{"formula": "SrAl₄O₇ (strontium dialuminate)", "sg": "C2/c", "case": "In substituting for Sr, 1 in 4", "xc": "DD-r2SCANH", "remark": "doubtful", "calculated largest eigenvalue gap in the neighborhood of the Fermi level [eV]": 3.028, "experimental value": "SrAl4O7 (C2/c): optical gap = 5.11 eV (powder, doped with 15% Dy3+, combustion synthesis, UV absorption)"}
{"formula": "In6 S3 Se2 Te1", "sg": "P3m1", "case": "O substituting for S (site 2 of 3), 1 in 9", "xc": "DD-r2SCANH", "remark": "doubtful", "calculated largest eigenvalue gap in the neighborhood of the Fermi level [eV]": 0.900, "calculated energy gap between occupied and unoccupied states [eV]": 0.900}
{"formula": "As5 B2 Ga3", "sg": "Imm2", "case": "neutral Li interstitial, 70-atom cell", "xc": "HSE06", "calculated largest eigenvalue gap in the neighborhood of the Fermi level [eV]": 1.263, "calculated energy gap between occupied and unoccupied states [eV]": 0.000}
{"formula": "Cu1 Fe1 I4", "sg": "C2", "case": "Ru substituting for Fe, 1 in 6", "xc": "DD-PBE0", "calculated largest eigenvalue gap in the neighborhood of the Fermi level [eV]": 0.817, "calculated energy gap between occupied and unoccupied states [eV]": 0.817, "maximum atom-resolved spin moment [μ_B]": 3.616}
{"formula": "Cd1 S3 Se1 Zn3", "sg": "P3m1", "case": "neutral Zn vacancy (next to 4 S), 32-atom cell", "xc": "HSE06", "calculated largest eigenvalue gap in the neighborhood of the Fermi level [eV]": 2.424, "calculated energy gap between occupied and unoccupied states [eV]": 0.000}
{"formula": "ZnSiO₃ (zinc metasilicate)", "sg": "Ibam", "case": "Te substituting for Zn, 1 in 8", "xc": "HSE06", "calculated largest eigenvalue gap in the neighborhood of the Fermi level [eV]": 2.940, "calculated energy gap between occupied and unoccupied states [eV]": 2.940}
{"formula": "B-vanadium(V) oxide", "sg": "C2/c", "case": "Se substituting for vanadium, 1 in 8", "xc": "WC", "remark": "doubtful", "calculated largest eigenvalue gap in the neighborhood of the Fermi level [eV]": 0.771, "experimental value": "undoped V2O5 (Pmmn): band gap = 2.24 eV (single crystal, semiconducting state)"}
{"formula": "rock-salt yttrium mononitride", "case": "Ce substituting for Y, 1 in 16", "xc": "HSE06", "calculated largest eigenvalue gap in the neighborhood of the Fermi level [eV]": 1.064, "calculated energy gap between occupied and unoccupied states [eV]": 0.000, "experimental value": "undoped YN (Fm-3m): band gap = 1.5 eV"}
{"formula": "rhombohedral lanthanum gallate", "sg": "R3̄c", "case": "Er substituting for La, 1 in 6", "xc": "BEEF-vdW", "calculated largest eigenvalue gap in the neighborhood of the Fermi level [eV]": 2.873, "calculated energy gap between occupied and unoccupied states [eV]": 0.851, "experimental value": "undoped LaGaO3 (orthorhombic perovskite, Pnma): band gap = 4.4 eV"}
{"formula": "LaCrO4", "sg": "P21/c", "xc": "r2SCAN+rVV10", "calculated largest eigenvalue gap in the neighborhood of the Fermi level [eV]": 2.013, "calculated energy gap between occupied and unoccupied states [eV]": 0.320}
{"formula": "Ni₂GeO₄ (nickel germanate)", "sg": "Fd3̄m", "case": "Be substituting for Ni, 1 in 8", "xc": "r2SCAN+rVV10", "calculated largest eigenvalue gap in the neighborhood of the Fermi level [eV]": 2.149, "calculated energy gap between occupied and unoccupied states [eV]": 2.149}
{"formula": "NiB₂O₄ (nickel metaborate)", "sg": "C2/c", "xc": "HSE06", "remark": "not the ground state", "calculated largest eigenvalue gap in the neighborhood of the Fermi level [eV]": 5.000, "calculated energy gap between occupied and unoccupied states [eV]": 5.000, "maximum atom-resolved spin moment [μ_B]": 1.742}
{"formula": "Sb2Se2Te", "sg": "R3m", "case": "S substituting for Te, 1 in 7", "xc": "DSH", "calculated largest eigenvalue gap in the neighborhood of the Fermi level [eV]": 0.480, "calculated energy gap between occupied and unoccupied states [eV]": 0.480}
{"formula": "Cd3 Hg2 S8 Zn3", "sg": "P3m1", "xc": "HSE06", "calculated largest eigenvalue gap in the neighborhood of the Fermi level [eV]": 1.583, "calculated energy gap between occupied and unoccupied states [eV]": 1.583}
{"formula": "Cd1 Pb1 Se4 Zn2", "sg": "I4̄", "case": "Ag substituting for Pb, 1 in 4", "xc": "r²SCAN", "remark": "doubtful: the moment doesn't fit the electron count, so bands are partly filled on this k-mesh", "calculated largest eigenvalue gap in the neighborhood of the Fermi level [eV]": 1.042, "calculated energy gap between occupied and unoccupied states [eV]": 0.000}
{"formula": "Ga6AlSb7", "sg": "Imm2", "xc": "revM11", "calculated largest eigenvalue gap in the neighborhood of the Fermi level [eV]": 4.664, "calculated energy gap between occupied and unoccupied states [eV]": 4.664}
{"formula": "B2 Be1 C2", "sg": "Pmmn", "xc": "HSE06", "calculated largest eigenvalue gap in the neighborhood of the Fermi level [eV]": 1.093, "calculated energy gap between occupied and unoccupied states [eV]": 1.093}
{"formula": "Ba3 Nb2 O9 Sr1", "sg": "P3̄m1", "case": "Zr substituting for Nb, 1 in 4", "xc": "HSE06", "calculated largest eigenvalue gap in the neighborhood of the Fermi level [eV]": 3.538, "calculated energy gap between occupied and unoccupied states [eV]": 0.000, "M_tot per cell [μ_B]": 1, "maximum atom-resolved spin moment [μ_B]": 0.301}
{"formula": "cubic caesium cadmium chloride", "case": "neutral Cd vacancy, 40-atom cell", "xc": "r²SCAN", "calculated largest eigenvalue gap in the neighborhood of the Fermi level [eV]": 3.064, "calculated energy gap between occupied and unoccupied states [eV]": 0.000, "experimental value": "undoped CsCdCl3 (P63/mmc): optical gap = 4.75 eV (optical absorption)"}
{"formula": "Al1 Ga3 P4", "sg": "I2₁2₁2₁", "case": "N substituting for P (next to 1 Al and 3 Ga), 1 in 16", "xc": "HSE06", "calculated largest eigenvalue gap in the neighborhood of the Fermi level [eV]": 1.679, "calculated energy gap between occupied and unoccupied states [eV]": 1.679}
{"formula": "Br2 Cl1 Y1", "sg": "C2/m", "case": "Se substituting for Br, 1 in 16", "xc": "evGW@r2SCAN", "remark": "doubtful", "calculated largest eigenvalue gap in the neighborhood of the Fermi level [eV]": 3.913}
{"formula": "Cd1 Mg2 S5 Zn2", "sg": "I4̄m2", "xc": "HSE06", "calculated largest eigenvalue gap in the neighborhood of the Fermi level [eV]": 3.358, "calculated energy gap between occupied and unoccupied states [eV]": 3.358}
{"formula": "Ir1 Sb1 Te1", "sg": "P2₁3", "case": "Pb substituting for Sb, 1 in 8", "xc": "mBJ", "calculated largest eigenvalue gap in the neighborhood of the Fermi level [eV]": 0.768, "calculated energy gap between occupied and unoccupied states [eV]": 0.000}
{"formula": "O14 P4 Sr1 V2", "sg": "P1̄", "case": "N substituting for P (site 1 of 2), 1 in 8", "xc": "HISS", "remark": "doubtful", "calculated largest eigenvalue gap in the neighborhood of the Fermi level [eV]": 2.848}
{"formula": "Ba₂AlNbO₆ (barium aluminum niobate)", "sg": "Fm3̄m", "case": "Bi substituting for Nb, 1 in 4", "xc": "HSE06", "calculated largest eigenvalue gap in the neighborhood of the Fermi level [eV]": 3.450, "calculated energy gap between occupied and unoccupied states [eV]": 3.450}
{"formula": "LiV3O8", "sg": "P21/m", "case": "neutral O vacancy (site 5 of 8), 48-atom cell", "xc": "HSE06", "remark": "doubtful: the moment doesn't fit the electron count, so bands are partly filled on this k-mesh", "calculated largest eigenvalue gap in the neighborhood of the Fermi level [eV]": 1.862, "calculated energy gap between occupied and unoccupied states [eV]": 0.000, "M_tot per cell [μ_B]": 1, "maximum atom-resolved spin moment [μ_B]": 0.552}
{"formula": "Cl1 Eu1 F1", "sg": "P4/nmm", "xc": "HSE06", "calculated largest eigenvalue gap in the neighborhood of the Fermi level [eV]": 2.878, "calculated energy gap between occupied and unoccupied states [eV]": 2.878, "maximum atom-resolved spin moment [μ_B]": 6.861}
{"formula": "WMoSSe3", "sg": "Pmm2", "case": "Sb substituting for S, 1 in 8", "xc": "DD-PBE0", "remark": "doubtful: the k-mesh, or the interpolation on it, may be too coarse", "calculated largest eigenvalue gap in the neighborhood of the Fermi level [eV]": 0.851, "M_tot per cell [μ_B]": 1, "maximum atom-resolved spin moment [μ_B]": 0.103}
{"formula": "Al5 As4 In2 P3", "sg": "R3m", "case": "S substituting for As (site 3 of 4), 1 in 12", "xc": "HSE06", "calculated largest eigenvalue gap in the neighborhood of the Fermi level [eV]": 1.698, "calculated energy gap between occupied and unoccupied states [eV]": 0.000}
{"formula": "Ca6PtO8", "sg": "Fm-3m", "case": "S substituting for O (6-fold site), 1 in 32", "xc": "r²SCAN", "calculated largest eigenvalue gap in the neighborhood of the Fermi level [eV]": 2.176, "calculated energy gap between occupied and unoccupied states [eV]": 2.176}
{"formula": "AgAlO₂ (silver aluminum oxide)", "sg": "P6₃/mmc", "case": "As substituting for Al, 5.56% As", "xc": "LDA", "calculated largest eigenvalue gap in the neighborhood of the Fermi level [eV]": 0.894, "calculated energy gap between occupied and unoccupied states [eV]": 0.894, "experimental value": "undoped AgAlO2 (β, cristobalite type): band gap = 2.83 eV"}
{"formula": "K2CdSnS4", "sg": "C2", "case": "I substituting for S (site 2 of 2), 4.17% I", "xc": "r2SCAN0", "remark": "doubtful", "calculated largest eigenvalue gap in the neighborhood of the Fermi level [eV]": 2.117, "experimental value": "undoped K2CdSnS4 (monoclinic): band gap = 2.2 eV"}